Calculated properties

rhombohedral ordered Ge₁.₅Si₁.₅N₄ [#146], -0.75% [0001] uniaxial strain
functional: GGA-PBE
theoretical direct band gap: 2.933 eV

cubic PbTiO₃ [#221], under 5 GPa
functional: LDA (VWN)
theoretical direct band gap: 1.465 eV

monoclinic ordered Mg₀.₂₅Zn₀.₇₅O [#8], +2% [001] uniaxial strain
functional: GLLB-SC
theoretical direct band gap: 3.079 eV
experimental value: Mg0.25Zn0.75O (alloy, P63mc): band gap = 3.83 eV (film, optical absorption)

orthorhombic CsLiTa₂O₆ [#38]
functional: GGA-PBE
theoretical direct band gap: 3.201 eV